DFT results

- Ba-Sr-Sc compound Ba$_2$SrSc (space group P4mm, #99): PET-MAD-S 1.6 (machine-learned potential) volume per atom 47.8 Å^3/atom
- Mg-Ga compound Mg$_2$Ga (space group P$\bar{6}$2m, #189): TM volume per atom 19.3 Å^3/atom [measured: Mg2Ga (P-62c): volume 20.15 Å³/atom (diffraction)]
- hafnium zirconium carbide Hf$_3$ZrC (space group Pm$\bar{3}$m, #221): DFT (PBEsol) volume per atom 18.5 Å^3/atom
- RbVOBr$_2$Cl$_2$ (space group C2, #5): HSE06 hybrid DFT (remark: doubtful: it relaxed to a cell whose proportions differ from the given one's by over 8%) volume per atom 33.4 Å^3/atom
- MoRu2Al (space group P4/mmm): DFT (PBEsol) volume per atom 13.7 Å^3/atom
- V2MoMn (space group P4/mmm): SevenNet-0 (machine-learned potential) volume per atom 13.2 Å^3/atom
- Hf-Zr-Ni-Ru compound Hf$_2$Zr$_4$Ni$_3$Ru$_3$ (space group I4/mmm, #139): SevenNet-l3i5 (machine-learned potential) volume per atom 17.1 Å^3/atom
- KBaSrLa3Ca6 (space group I4mm): HISS volume per atom 48.3 Å^3/atom
- lanthanum europium iron carbide LaEu$_3$Fe$_4$C$_4$ (space group I4mm, #107): MACE-MPA-0 (machine-learned potential) (remark: doubtful: it relaxed to a cell whose proportions differ from the given one's by over 8%) volume per atom 17.2 Å^3/atom
- V-Cu-Al compound VCuAl (space group P4/nmm, #129): HSE06 hybrid DFT volume per atom 13.3 Å^3/atom
- Nb-Rh compound NbRh$_7$ (space group Fm$\bar{3}$m, #225): GFN1-xTB (tight binding) volume per atom 14.0 Å^3/atom
- A15 W: DFT (PBEsol) volume per atom 16.0 Å^3/atom [measured: volume 16.42 Å³/atom (diffraction)]
- Zr$_3$WSSe$_7$ (space group Pm, #6): r2SCAN+rVV10 volume per atom 23.9 Å^3/atom
- antifluorite Mg$_2$Si: HSE12s volume per atom 21.1 Å^3/atom [measured: volume 21.22 Å³/atom (diffraction)]
- Ti2V3Ni (space group R-3m): r2SCAN+rVV10 volume per atom 14.0 Å^3/atom
- TaMoSi$_4$C$_6$ (space group P3m1, #156): HSE06 hybrid DFT volume per atom 11.3 Å^3/atom
- ordered Sr$_{0.75}$Ca$_{0.25}$AuP (space group C2/m, #12): DFT (PBEsol) volume per atom 21.9 Å^3/atom
- strontium zirconium lead oxide SrZrPb$_2$O$_7$ (space group C2, #5): r2SCAN meta-GGA volume per atom 14.0 Å^3/atom
- pyrite-type PdSe$_2$, at 16 GPa: r2SCAN meta-GGA volume per atom 17.8 Å^3/atom [measured: PdSe2 (Pbca) at ambient pressure: volume 21.20 Å³/atom (diffraction)]
- BaZnGe3 (space group I4mm): HSE06 hybrid DFT volume per atom 22.7 Å^3/atom
- lithium oxide LiO (space group P4$_2$/mnm, #136), at 12 GPa: DFT (PBEsol) volume per atom 7.8 Å^3/atom [measured: LiO (P63/mmc) at ambient pressure: volume 8.47 Å³/atom (diffraction)]
- V-Fe compound V$_3$Fe$_5$ (space group R32, #155): r2SCAN meta-GGA (remark: doubtful) volume per atom 12.3 Å^3/atom
- potassium iridium sulfide KIrS$_2$ (space group P$\bar{3}$m1, #164): r2SCAN meta-GGA volume per atom 20.4 Å^3/atom
- Zr-Fe-Zn compound Zr$_2$FeZn$_3$ (space group R$\bar{3}$m, #166): DFT (PBEsol) volume per atom 15.4 Å^3/atom
- Y2AsSe (space group Pmmn): PET-OMAD-S (machine-learned potential) volume per atom 23.3 Å^3/atom
- Fr$_2$AgBiBr$_2$Cl$_4$ (space group I4/mmm, #139): r2SCAN meta-GGA volume per atom 33.6 Å^3/atom
- ordered Sr$_{0.5}$Ca$_{0.5}$SnN$_2$ (space group P4mm, #99): DFT (PBEsol) volume per atom 16.0 Å^3/atom
- lanthanum copper zinc silicide La$_2$CuZnSi$_2$ (space group P$\bar{6}$m2, #187): DFT (PBEsol) volume per atom 21.3 Å^3/atom
- cesium silver telluride CsAgTe (space group P$\bar{6}$m2, #187): r2SCANh volume per atom 37.7 Å^3/atom
- wurtzite CdSe (space group P6$_3$mc, #186), -1% uniaxial strain parallel to [1$\bar{1}$00]: DFT (PBEsol) volume per atom 28.1 Å^3/atom [measured: unstrained CdSe (P63mc): volume 28.05 Å³/atom (diffraction)]
- ordered MgSiPSb$_{0.5}$As$_{0.5}$ (space group P1, #1): rMS-RPBEl volume per atom 24.0 Å^3/atom
- strontium tin oxide Sr$_3$Sn$_2$O$_7$ (space group Cmmm, #65): r2SCAN+rVV10 volume per atom 14.2 Å^3/atom [measured: Sr3Sn2O7 (Cmcm): volume 14.12 Å³/atom (diffraction)]